Computed values

Crystal	Space group	Case	measured	Theory	Remark	Result
ordered Hf0.8Zr0.2N	Immm, no. 71	-	-	r2SCAN meta-GGA	-	volume 12 Å³/atom
AgBr6Rb2Sc	Fm-3m, no. 225	(111) plane strained biaxially by +1.5%	-	optB88-vdW	doubtful	hole mass (harmonic mean over directions) 0.695 m_e
Ca3SeSi	Imma, no. 74	-3% biaxial strain in (001), no Poisson relaxation	-	MACE-MPA-0+D3(BJ) (machine-learned potential)	-	lowest optical phonon at the zone centre (negative if imaginary) -58.24 cm⁻¹
ordered InSbS0.5Te2.5	-	two-dimensional structure	-	PET-OMat-S (machine-learned potential)	-	energy of formation -0.2 eV/atom
Sn2GeSe6	-	sheet	-	DFT-LDA	-	ionization energy 5.9 eV
AlSb	F-43m	at 4.5 GPa	AlSb (F-43m) at ambient pressure: volume = 28.86 Å³/atom (diffraction)	revTPSS	-	volume 27 Å³/atom
C2MoReSe2	P2/m, no. 10	-	-	SevenNet-0 (machine-learned potential)	doubtful: it relaxed to a cell whose proportions differ from the given one's by over 8%; without LO-TO splitting	top optical phonon 765 cm-1
cubic HfO2	Fm-3m	-	volume = 11.15 Å³/atom (diffraction)	DFT (PBEsol)	-	volume 11 Å³/atom
SrCuOS	Pm	-2% uniaxial strain along [100]	-	DFT-LDA	-	volume 17 Å³/atom
F3Ni2O9V4	Amm2, no. 38	-	-	PBE+U	-	volume 11 Å³/atom
ordered Cd0.5Mg0.5Se	Cm, no. 8	-	-	DFT-LDA	-	mean electron mass 0.11 m_e
AgO3TeTl	Iba2, no. 45	+1.12% shear deformation between [100] and [010]	-	rev-vdW-DF2	-	mean distance to the nearest neighbour 2.086 Å; shortest distance from Te to its first shell of neighbours 1.906 Å; longest distance from Te to its first shell of neighbours 1.915 Å
Cr6GaAl	Pm-3	on the lattice of Mo6GaAl	-	DFT-LDA	doubtful	density of states within about 0.2 eV of the Fermi level 0.895 states/eV per atom
C3NTi4	Pm-3m, no. 221	-	-	DFT (PBEsol)	-	lowest optical phonon at the zone centre (negative if imaginary) 295.1 cm⁻¹
lead monoselenide	-	two-dimensional structure	-	RPBE	-	lowest optical phonon at the zone centre (negative if imaginary) 20.25 cm⁻¹
Er2Fe7In15Ti6	C2, no. 5	-	-	DFT (PBE)	-	volume 19 Å³/atom
Dy3CoGaSe7	P63	-	-	DFT (PBE)	-	lattice constant a 9.954 Å; lattice constant c 6.499 Å
HfZrV2Si4	Pmmm	on the lattice of HfZrTi2Si4	-	DFT (PBEsol)	-	density of states within about 0.2 eV of the Fermi level 0.678 states/eV per atom
cubic lead titanium oxide	-	-	-	HSEsol	-	calculated band gap 2.7 eV
PbCuS2	P4/mmm	on the lattice of PbCuSe2	-	r2SCAN+D3(BJ)	-	calculated band gap 0.0 eV
ordered Ge0.625Si0.375	P3m1, no. 156	+0.8% strain applied along the [1-100] axis	-	PBE0	doubtful: the step to a band edge, which was taken from another method's bands, may not hold here	calculated band gap 1.6 eV
cubic strontium difluoride	Fm-3m, no. 225	(110) plane strained biaxially by +0.8%	-	PBE+D3(BJ)	-	energy relative to the unstrained cell 0.914 meV/atom; mean in-plane stress, positive in tension 1.082 GPa
HfSe8Sn3	P-3m1, no. 164	(0001) plane strained biaxially by -1.2%	-	HSE06@PBE	-	calculated band gap 0.6 eV
titanium	Im-3m, no. 229	-	-	DFT (PBE)	-	density of states within about 0.2 eV of the Fermi level 2.322 states/eV per atom; mean Fermi velocity 2.957 10⁵ m/s
ordered BaZr0.5Ti0.5O3	P4/mmm, no. 123	(110) plane strained biaxially by -1%	unstrained BaZr0.5Ti0.5O3 (alloy, Pm-3m): band gap = 3.3 eV (diffuse reflectance)	r2SCAN meta-GGA	-	calculated band gap 2.7 eV
Cs	Im-3m	-1.6% uniaxial strain along [001]	-	optB88-vdW	-	density of states within about 0.2 eV of the Fermi level 1.307 states/eV per atom; mean Fermi velocity 5.447 10⁵ m/s
AlInLaN3	P3m1, no. 156	-	-	PET-MAD-S 1.6 (machine-learned potential)	-	energy of formation -0.7 eV/atom
Ga3P2N	Cc	+3% uniaxial strain along [100]	-	DFT (PBEsol)	-	lattice constant a 6.446 Å; lattice constant b 10.79 Å; lattice constant c 6.232 Å; density 4.655 g/cm³; mean distance to the nearest neighbour 2.106 Å; shortest distance from N to its first shell of neighbours 1.987 Å
Co3Ge5K2O14	P-1, no. 2	-	-	PBE+U	-	volume 14 Å³/atom
O5SnW	I4mm, no. 107	-	-	DFT (PBE)	-	calculated band gap 1.9 eV
Ba2O6SrW	R-3, no. 148	-0.5% strain applied along the [0001] axis	-	HSE06 hybrid DFT	-	calculated smallest direct gap 4.468 eV
YBCO (YBa2Cu3O7)	-	-1% uniaxial strain along [100]	-	WC	doubtful	density of states within about 0.4 eV of the Fermi level 0.344 states/eV per atom